Computed values

crystal & space group & system & experimental value & method & remark & result \\
\hline
rhombohedral Zn2HgMgS4 & R3m & (11-20) surface plane, 3.9-Å-thick slab & - & PBEsol & - & ionisation energy 6.17 eV \\
hexagonal VMoSe4 & P-6m2 & - & - & rVV10 & - & near-Fermi-level density of states (DOS, window half-width ≈ 0.4 eV) 0.265 states/eV per atom; spin polarization near EF -30.94 %; maximum site-projected spin moment 0.877 μB \\
orthorhombic Al2Ga3CuO8 & Imm2 & - & - & HISS & doubtful & calculated widest gap in the density of states around EF 2.301 eV \\
rhombohedral Pd4Mo & R-3m & - & - & HSE06 & doubtful: it includes the strain energy of another functional's geometry & formation energy -0.05 eV per atom \\
monoclinic GaIn5P4Sb2 & Cm & - & - & MS-PBEl & doubtful: it includes the strain energy of another functional's geometry & E_mix (ref. Ga3P2Sb and In3P2Sb, both Cm) 7.868 meV per atom \\
KCuFCl2 & I4/mcm & - & - & PBEsol+DMFT & - & max. long-lived d moment (PM state) 0.893 μB; largest instantaneous d-shell magnetic moment 0.952 μB \\
AuGaTe3 & P-1 & - & - & mBEEF & doubtful: it includes the strain energy of another functional's geometry & formation energy -0.19 eV per atom \\
triclinic MoNaO2 & P-1 & neutral V_Na (site 1 of 2), pure-element reservoirs, 32-atom supercell & - & r²SCAN & - & energy of formation 1.06 eV \\
Pt9CuSn2 & P4/mmm & Au substituting for Pt (site 4 of 4), 1 in 18 & - & HSE06 & - & near-Fermi-level density of states (DOS, window half-width ≈ 0.4 eV) 0.513 states/eV per atom \\
monoclinic GaIn2ScN4 & C2/m & - & - & PBEsol & - & calculated band gap Eg 0.91 eV \\
monoclinic Zn2MgK3As3O12 & C2 & - & - & PBEsol & - & CBM effective mass 0.50 m₀ \\
GaAl3BAs5 & R3m & (11-20) surface, 5.8 Å film & - & r²SCAN & - & E_vac − E_CBM 4.74 eV \\
tetragonal ZnMgO2 & I-42d & Ga_Zn, +0.75% biaxial strain in the (001) plane, 1/8 doping & ZnMgO2 (alloy, P63mc): band gap = 4.5 eV (film) & PBEsol & - & calculated widest gap in the density of states around EF 1.801 eV; calculated electronic gap between occupied and empty levels 0.000 eV \\
rhombohedral ZnCdMg2Te4 & R3m & neutral V_Te (next to 1 Cd and 3 Zn), pure-element reservoirs, 32-atom supercell & - & AM05 & doubtful: it includes the strain energy of another functional's geometry & energy of formation 2.71 eV \\
cubic IrGe2 & Fm-3m & Si_Ge, 1 out of 16 & - & GAM & - & energy of substitution -0.36 eV \\
tetragonal NiPd3 & I4/mmm & (100) surface plane, 7.6-Å-thick slab & - & PBEsol & - & near-Fermi-level density of states (DOS, window half-width ≈ 0.2 eV) 1.672 states/eV per atom; spin polarization near EF -50.00 %; maximum site-projected spin moment 0.967 μB \\
SrO2 & - & (100) film, about 10 Å thick, with Se for the outermost O & - & HISS & - & E_vac − E_CBM 2.87 eV \\
tetragonal RuMoHf2 & P4/mmm & (110) surface plane, 9.1-Å-thick slab & - & r2SCAN+SOC & doubtful: it includes the strain energy of another functional's geometry & surface formation energy 2.48 J/m² \\
hexagonal Ta3S4 & P6_3/m & (0001) surface plane, 8.3-Å-thick slab & - & r²SCAN & - & near-Fermi-level density of states (DOS, window half-width ≈ 0.2 eV) 0.556 states/eV per atom \\
CdIn2Se4 & I41/amd & Pb substituting for In, 1 in 8 & - & PET-OMat-S (machine-learned potential) & - & energy of substitution 0.95 eV \\
monoclinic MoZr3C2N2 & Cm & (010) surface plane, 8.0-Å-thick slab & - & HSE06 & - & work function 2.95 eV \\
monoclinic GaAlNiIr2Zr3Mg & Pm & - & - & r²SCAN & - & mean atomic volume 17.2 Å^3/atom \\
hexagonal SnRh3 & P6_3/mmc & (10-10) surface plane, 4.8-Å-thick slab & - & LDA & - & near-Fermi-level density of states (DOS, window half-width ≈ 0.2 eV) 1.369 states/eV per atom \\
tetragonal Ag4Au4Pd & I4/mmm & (001) surface plane, 4.0-Å-thick slab & - & EAM (force field) & - & surface formation energy 1.10 J/m² \\